Simulation summary

VSn₂PtSe₈ [P3̄m1, no. 164] by rev-vdW-DF2 => total magnetic moment per atom 0.10 μ_B/atom
POBr₃ [Pmn2₁, no. 31] by MACE-MPA-0+D3(BJ) (machine-learned potential) => atomic volume 32.1 Å³/atom; vs lab value: POBr3 (Pnma): volume 29.13 Å³/atom (diffraction)